Calculated properties

Formula	Symmetry	System	Theory	Remark	Result	measured
hcp Ag	P63/mmc	+2.25% shear strain between [11-20] and [0001]	WC	-	DOS near E_F (about ±0.2 eV) 0.285 states/eV per atom; Fermi-surface average of v_F 13.28 10⁵ m/s	-
Sc2SiAl	No. 51	constrained to the Sc2GaAl lattice	MS2	-	DOS near E_F (about ±0.2 eV) 0.743 states/eV per atom	-
TaNi2Si2	I4/mmm	-	HSEsol	-	DOS near E_F (about ±0.2 eV) 0.259 states/eV per atom	-
A15 V3Au	-	-	DFT-LDA	doubtful: the average over energy may be far from the value at the Fermi level itself, and can even change the other way	DOS near E_F (about ±0.2 eV) 1.734 states/eV per atom	-
2H-TaS2	P63/mmc	-3% biaxial strain in the (0001) plane	MS1	-	DOS near E_F (about ±0.2 eV) 0.701 states/eV per atom	-
In2Ga3N3Bi2	No. 160	-	r²SCAN	-	DOS near E_F (about ±0.2 eV) 0.270 states/eV per atom	-
Pt2Zn2Sn	No. 164	-	r²SCAN	-	DOS near E_F (about ±0.2 eV) 0.360 states/eV per atom; Drude ħω_p (rms average over x, y and z) 6.803 eV; basal-plane Drude plasma energy ħω_p 7.339 eV; Drude plasma energy ħω_p along the c axis 5.579 eV; product of resistivity and electron mean free path, averaged over directions 10.28 10⁻¹⁶ Ω m²; ρ_0λ within the basal plane 9.143 10⁻¹⁶ Ω m²	-
Cu2As	Fm-3m	-	DFT-LDA	-	DOS near E_F (about ±0.2 eV) 0.369 states/eV per atom; Fermi-surface average of v_F 8.371 10⁵ m/s	-
Ni3Zn3Al	No. 166	-	vdW-DF-C09	doubtful	DOS near E_F (about ±0.2 eV) 0.339 states/eV per atom	-
Ni5SiAs	P4/mmm	on the lattice of Ni5GaAs	LAK	-	DOS near E_F (about ±0.2 eV) 0.621 states/eV per atom	-
hexagonal close-packed Ti	-	-2.4% strain along the [1-100] axis, no transverse cell relaxation	r²SCAN	-	DOS near E_F (about ±0.2 eV) 0.934 states/eV per atom; Fermi-surface average of v_F 3.087 10⁵ m/s; Drude ħω_p (rms average over x, y and z) 3.950 eV; product of resistivity and electron mean free path, averaged over directions 11.86 10⁻¹⁶ Ω m²; ΔE vs. the undeformed cell 6.380 meV per atom; uniaxial stress σ (positive in tension) -4.945 GPa	unstrained Ti (P63/mmc): plasma energy 2.52 eV (Drude fit by eye to infrared optical constants)
GeP	No. 160	-	rev-vdW-DF2	-	DOS near E_F (about ±0.2 eV) 0.073 states/eV per atom	-
NiRhF6	No. 148	(0001)-plane biaxial strain: +2.4%	GGA-PBEsol	-	DOS near E_F (about ±0.2 eV) 0.743 states/eV per atom; electron spin polarization in an energy window around E_F -67.18 %; largest local magnetic moment (spin contribution) 1.743 μ_B; ΔE vs. the undeformed cell 1.946 meV per atom; half-trace of the in-plane stress tensor (compression negative) 1.123 GPa	-
Ti4RuPd	No. 123	(001)-plane biaxial strain: -1%	HSE	doubtful: the average over energy may be far from the value at the Fermi level itself, and can even change the other way	DOS near E_F (about ±0.2 eV) 0.531 states/eV per atom	-
Pb3Ge7	R3m	on the lattice of Sn3Ge7	DFT-LDA	-	DOS near E_F (about ±0.2 eV) 0.153 states/eV per atom	-
ZrVCu2Ge4	No. 99	-	DFT-LDA	-	DOS near E_F (about ±0.2 eV) 0.293 states/eV per atom	-
LaPdSi	No. 187	+2.4% strain along the [1-100] axis, no transverse cell relaxation	HISS+SOC	-	DOS near E_F (about ±0.2 eV) 0.559 states/eV per atom; Fermi-surface average of v_F 5.091 10⁵ m/s; ΔE vs. the undeformed cell 6.230 meV per atom; uniaxial stress σ (positive in tension) 3.495 GPa	-
InGa3PBi3	Amm2	-	GGA-PBEsol	-	DOS near E_F (about ±0.2 eV) 0.238 states/eV per atom; Hill-averaged shear modulus G_H 14.20 GPa; modulus of elasticity (Hill average) 38.45 GPa; ν_VRH 0.354; longitudinal wave velocity of the polycrystalline aggregate 3.046 km/s; v_t (polycrystal) 1.447 km/s	-
TaNiCu2	No. 123	-	rev-vdW-DF2	-	DOS near E_F (about ±0.2 eV) 0.693 states/eV per atom; Fermi-surface average of v_F 3.210 10⁵ m/s	-
PtCu2Al2	No. 156	-	r²SCAN	-	DOS near E_F (about ±0.2 eV) 0.302 states/eV per atom	-
TiMoNbIr	No. 216	constrained to the TiTaNbIr lattice	r²SCAN	-	DOS near E_F (about ±0.2 eV) 0.601 states/eV per atom; Fermi-surface average of v_F 2.801 10⁵ m/s; Drude ħω_p (rms average over x, y and z) 3.268 eV; product of resistivity and electron mean free path, averaged over directions 18.69 10⁻¹⁶ Ω m²	-
AgRh2Si	No. 123	-	optPBE-vdW	-	DOS near E_F (about ±0.2 eV) 0.494 states/eV per atom; Fermi-surface average of v_F 4.963 10⁵ m/s	-
TiAlGe	No. 189	-	r²SCAN	-	DOS near E_F (about ±0.2 eV) 0.455 states/eV per atom; electron spin polarization in an energy window around E_F 10.07 %; largest local magnetic moment (spin contribution) 0.424 μ_B	-
ZrNb2Si6	No. 21	-	GGA-PBEsol	-	DOS near E_F (about ±0.2 eV) 0.229 states/eV per atom; Hill-averaged shear modulus G_H 134.8 GPa; modulus of elasticity (Hill average) 320.4 GPa; ν_VRH 0.188; longitudinal wave velocity of the polycrystalline aggregate 7.988 km/s; v_t (polycrystal) 4.952 km/s	-